Computed values

Formula  Space group  System  Theory  Remark  Result  observed
rutile germanium dioxide  P42/mnm, tetragonal  uniaxial [001] strain of -4.5%  HSE06@PBE  -  calculated direct band gap 3.739 eV  unstrained GeO2 (rutile, P42/mnm): band gap 4.68 eV (10 K, optical absorption)
HfN3Nb2  P4/mmm, tetragonal  -  PBEsol  -  mean atomic volume 10.8 Å³ per atom  -
Ba2Hf2N3Cl3  P-4m2  -  PET-MAD-S 1.6 (machine-learned potential)  -  formation energy per atom -1.65 eV atom⁻¹  -
TiW  Cmmm, orthorhombic  uniaxial [010] strain of -3%  r²SCAN  -  DOS near E_F (about ±0.2 eV) 1.323 states/eV per atom; ⟨v_F⟩ 4.108 10⁵ m/s; energy relative to the unstrained structure 12.56 meV atom⁻¹; stress along the uniaxial loading direction (positive for tension) -7.928 GPa  -
FePdSc  Imma, orthorhombic  -  PBE  -  mean atomic volume 16.1 Å³ per atom  -
Co3Ge2PtSi2  Pm, monoclinic  -  r²SCAN  -  cell parameter a 5.289 angstrom; b 3.273 angstrom; cell length c 6.025 angstrom; ρ 9.127 g/cm3; mean nearest-neighbor separation 2.320 angstrom; angle β between the conventional lattice vectors a and c 90.09 degrees  -
Cl6PbSi  C2, monoclinic  uniaxial [100] strain of +2.4%  PBE+D3(BJ)  -  m_e* 1.80 m0  -
hafnium silicate  I-4m2, tetragonal  -  HSE06@PBE  -  calculated direct band gap 5.785 eV  -
Mg6SSe5  Cm, monoclinic  -  PBE0  -  calculated direct band gap 4.274 eV  -
FeISb  Pmn21, orthorhombic  -  r²SCAN  -  transverse wave speed c_T in a polycrystalline solid 2.729 km s⁻¹; Debye temperature from elastic wave velocities 318.2 K  -
CdS2Sn  P4/mmm, tetragonal  -  PBEsol  -  ρ 5.681 g/cm3; mean nearest-neighbor separation 2.778 angstrom; cell parameter a 3.941 angstrom; cell length c 5.557 angstrom; average distance from the Cd site to its 6 nearest neighbors 2.784 angstrom  -
niobium diselenide  -  two-dimensional (2D) nanosheet, uniaxial strain of -2.4% in the sheet plane, transverse to the shortest primitive vector  GFN1-xTB (tight binding)  -  calculated VBM–CBM gap 0.00 eV  -
BiK2NbO6  Pmm2, orthorhombic  lattice parameters set to K2TaNbO6 values  LAK  -  DOS near E_F (about ±0.2 eV) 0.073 states/eV per atom  -
AuHf2  I4/mmm, tetragonal  (001) plane strained biaxially by -0.75%  PBEsol  without LO-TO splitting  maximum zone-center phonon frequency (no LO-TO splitting) 167 1/cm  -
cinnabar-type mercury selenide  -  (0001) plane strained biaxially by +2.25%  PBE+D3(BJ)  -  energy relative to the unstrained structure 2.901 meV atom⁻¹; ⟨σ_∥⟩ (tension positive) 0.757 GPa  -
Ni2Pd4Si3  Amm2, orthorhombic  -  LDA  -  calculated VBM–CBM gap 0.00 eV  -
As2In3P  P3m1, trigonal  -  PBE+D3  -  calculated VBM–CBM gap 0.00 eV  As2In3P (alloy, F-43m): band gap 0.7 eV (0 K, transmission edge and photoluminescence)
anatase-type zirconia  -  (110) plane strained biaxially by -1%  LDA  doubtful  hole effective mass m_h* harmonically averaged over directions 1.673 m0  -
Sc3InN4  Cmmm  +2.4% biaxial strain in the (001) plane  PBEsol  -  m_e* 0.27 m0  -
beta-germanium telluride  -  -  WC+SOC  doubtful: the gap is so narrow that the bands may be crossed or inverted  calculated direct band gap 0.056 eV  -
H4Mg3O5  P-3m1, trigonal  uniaxial [1-100] strain of -1%  r²SCAN+D3(BJ)  -  mean atomic volume 8.0 Å³ per atom  -
ordered Hf0.75Zr0.25S2  P-4m2, tetragonal  lattice parameters set to Hf3TiS8 values  PBE  -  m_e* 0.47 m0  -
SiO2  Ima2  +1% biaxial strain in the (001) plane  CHGNet 0.3.0 (machine-learned potential)  -  mean atomic volume 18.8 Å³ per atom  unstrained SiO2 (P3221): volume 13.03 Å³/atom (diffraction)
Fe2MnNi  C2/m, monoclinic  (001) plane strained biaxially by +2%  PBEsol  doubtful  total magnetic moment per atom 0.51 μB/atom  -